{"formula": "orthorhombic VWBC", "sg": "Pmn2₁, #31", "case": "1/1 superlattice", "xc": "SCAN", "remark": "doubtful: it includes the strain energy of another functional's geometry", "formation energy [eV atom⁻¹]": -0.01}
{"formula": "In2GaAlAs4", "sg": "Cm", "xc": "LAK", "remark": "doubtful: it includes the strain energy of another functional's geometry", "formation energy [eV atom⁻¹]": -0.45}
{"formula": "monoclinic Mg₂YLuAu₄Zn₄", "sg": "P2/m, #10", "case": "1/1 superlattice", "xc": "vdW-DF-cx", "remark": "doubtful: it includes the strain energy of another functional's geometry", "formation energy [eV atom⁻¹]": -0.55}
{"formula": "cubic Ag₃Pt", "sg": "Pm-3m, #221", "xc": "RPA@r²SCAN", "formation energy [eV atom⁻¹]": 0.01}
{"formula": "PdPtNi2Ge2", "sg": "P4mm", "case": "1 + 1 superlattice", "xc": "PET-OMat-S (machine-learned potential)", "formation energy [eV atom⁻¹]": -0.42}
{"formula": "tetragonal NdPt₂Ge₂", "sg": "I4/mmm, #139", "xc": "DFT (PBEsol)", "formation energy [eV atom⁻¹]": -0.82}
{"formula": "NbMo3", "sg": "P4/mmm", "xc": "optB86b-vdW", "formation energy [eV atom⁻¹]": -0.08}
{"formula": "rhombohedral Ti₂Pd₃Pt₃", "sg": "R-3m, #166", "case": "1/1 superlattice", "xc": "hybrid DFT (HSE06)", "remark": "doubtful: it includes the strain energy of another functional's geometry", "formation energy [eV atom⁻¹]": -0.91}
{"formula": "tetragonal MoWNi₆", "sg": "P4/mmm, #123", "case": "1/1 superlattice", "xc": "DFT (PBEsol)", "formation energy [eV atom⁻¹]": 0.02}
{"formula": "trigonal Sn₂ZnCdTe₄", "sg": "P3m1, #156", "case": "1/1 superlattice", "xc": "DFT-LDA", "formation energy [eV atom⁻¹]": -0.16}
{"formula": "L12 SnNi3", "sg": "Pm-3m", "xc": "DFT (PBEsol)", "formation energy [eV atom⁻¹]": -0.24, "experiment": "SnNi3 (P63/mmc): formation enthalpy = -93.8 kJ/mol, or -0.243 eV per atom"}
{"formula": "rhombohedral PbCdSTe", "sg": "R3m, #160", "xc": "DFT (PBEsol)", "formation energy [eV atom⁻¹]": -0.36}